{"compound": "beta-gallium(II) selenide", "method": "PBE+D3(BJ)", "volume [Å³ per atom]": 24.7, "expt.": "volume = 24.13 Å³/atom (diffraction)"}
{"compound": "hexagonal cadmium selenide", "method": "Stillinger-Weber (force field)", "volume [Å³ per atom]": 27.7, "expt.": "volume = 28.05 Å³/atom (diffraction)"}
{"compound": "In4P2NSb", "space_group": "Cm, #8", "method": "GGA-PBEsol", "volume [Å³ per atom]": 24.4}
{"compound": "high-temperature Ir2LaSi2", "system": "+2% uniaxial strain along [001]", "method": "GGA-PBEsol", "volume [Å³ per atom]": 17.4, "expt.": "unstrained Ir2LaSi2 (I4/mmm): volume = 17.18 Å³/atom (diffraction)"}
{"compound": "ε-Cu3Sn", "space_group": "Pmmn", "system": "+3.6% biaxial strain in the (001) plane", "method": "SevenNet-l3i5 (machine-learned potential)", "volume [Å³ per atom]": 14.7, "expt.": "unstrained Cu3Sn (Pmmn): volume = 14.05 Å³/atom (diffraction)"}
{"compound": "Ti2Sc2O7", "space_group": "C2/m, #12", "system": "-0.75% biaxial strain in the (010) plane", "method": "PET-OMat-S (machine-learned potential)", "volume [Å³ per atom]": 13.4}
{"compound": "niobium dioxide", "space_group": "I41/amd, #141", "method": "GGA-PBE", "volume [Å³ per atom]": 12.0, "expt.": "NbO2 (I41/a): volume = 11.71 Å³/atom (diffraction)"}
{"compound": "NiCoGeSi", "space_group": "P21, #4", "system": "+1.5% biaxial strain in the (010) plane", "method": "MACE-MPA-0 (machine-learned potential)", "volume [Å³ per atom]": 11.9}
{"compound": "V2Ta2GeSi7", "space_group": "Imm2, #44", "method": "PET-OMat-S (machine-learned potential)", "volume [Å³ per atom]": 14.2}
{"compound": "TiAsCl", "space_group": "P3m1, #156", "system": "+1% biaxial strain in the (0001) plane", "method": "r2SCAN+rVV10", "volume [Å³ per atom]": 21.8}
{"compound": "ordered Pt2Ge0.5Sn0.5", "space_group": "P-6m2, #187", "method": "GGA-PBEsol", "volume [Å³ per atom]": 16.0}
{"compound": "Sr2SbVO6", "space_group": "Pm", "system": "-2% uniaxial strain along [100]", "method": "SevenNet-l3i5 (machine-learned potential)", "volume [Å³ per atom]": 16.2}
{"compound": "MoTe2", "space_group": "P21/m", "system": "-0.8% biaxial strain in the (001) plane", "method": "PBE+D3(BJ)", "volume [Å³ per atom]": 24.1, "expt.": "unstrained MoTe2 (P63/mmc): volume = 24.96 Å³/atom (diffraction)"}
{"compound": "SiO2", "space_group": "C2", "method": "SevenNet-0 (machine-learned potential)", "volume [Å³ per atom]": 17.5, "expt.": "SiO2 (P3121): volume = 12.58 Å³/atom (diffraction)"}
{"compound": "Al3Ga4N7", "space_group": "R3m, #160", "method": "PET-MAD-S 1.6 (machine-learned potential)", "volume [Å³ per atom]": 11.0}
{"compound": "CsCl-type AlIr", "system": "at 5 GPa", "method": "PET-OMAD-S (machine-learned potential)", "volume [Å³ per atom]": 13.1}
{"compound": "antifluorite rubidium monoxide", "method": "rev-vdW-DF2", "volume [Å³ per atom]": 26.1, "expt.": "volume = 25.52 Å³/atom (diffraction)"}
{"compound": "ZnCd2MgS4", "space_group": "I-4, #82", "method": "PET-OMAD-S+D3(BJ) (machine-learned potential)", "volume [Å³ per atom]": 22.0}
{"compound": "ordered Hf0.5Ti0.5N", "space_group": "C2/m, #12", "system": "+0.8% biaxial strain in the (001) plane", "method": "MACE-MPA-0 (machine-learned potential)", "volume [Å³ per atom]": 10.9}
{"compound": "PtCoFe2", "space_group": "Pmmm, #47", "method": "PET-OMat-S (machine-learned potential)", "volume [Å³ per atom]": 12.7}
{"compound": "15R-ZnS", "space_group": "R3m", "method": "Stillinger-Weber (force field)", "volume [Å³ per atom]": 19.7, "expt.": "volume = 19.85 Å³/atom (15-layer polytype, diffraction)"}
{"compound": "ordered InP0.375As0.625", "space_group": "Amm2, #38", "method": "PET-OMat-S (machine-learned potential)", "volume [Å³ per atom]": 28.4}
{"compound": "D019 SnV3", "method": "PET-OMat-S (machine-learned potential)", "volume [Å³ per atom]": 15.7, "expt.": "volume = 15.99 Å³/atom (diffraction)"}
{"compound": "CaHfAu8Sb4", "space_group": "C2/m", "method": "PET-OMAD-S (machine-learned potential)", "volume [Å³ per atom]": 20.6}
{"compound": "manganese bismuth", "space_group": "P63/mmc, #194", "system": "-0.75% biaxial strain in the (11-20) plane", "method": "AM05", "volume [Å³ per atom]": 21.6}
{"compound": "L12 Cu3Au", "space_group": "Pm-3m, #221", "method": "GGA-PBE", "volume [Å³ per atom]": 13.5, "expt.": "volume = 13.08 Å³/atom (diffraction)"}
{"compound": "BaSrTi2O6", "space_group": "I4mm", "system": "+4.5% uniaxial strain along [100]", "method": "PET-OMAD-S (machine-learned potential)", "volume [Å³ per atom]": 12.5}
{"compound": "TiPbO2S", "space_group": "P4/mmm, #123", "method": "MS2", "volume [Å³ per atom]": 15.3}
{"compound": "ordered Ti0.5Hf0.5S2", "space_group": "P-3m1, #164", "method": "PBE+D3(BJ)", "volume [Å³ per atom]": 19.8}
{"compound": "lonsdaleite germanium", "method": "LDA", "volume [Å³ per atom]": 22.3, "expt.": "Ge (Fd-3m): volume = 22.64 Å³/atom (298 K, diffraction)"}
{"compound": "costibite CoSbS", "space_group": "Pmn21", "system": "at 2.5 GPa", "method": "PET-OMat-S (machine-learned potential)", "volume [Å³ per atom]": 16.8, "expt.": "CoSbS (Pmn21) at ambient pressure: volume = 17.15 Å³/atom (diffraction)"}
{"compound": "B3Al4NAs6", "space_group": "R3m, #160", "method": "GGA-PBEsol", "volume [Å³ per atom]": 17.0}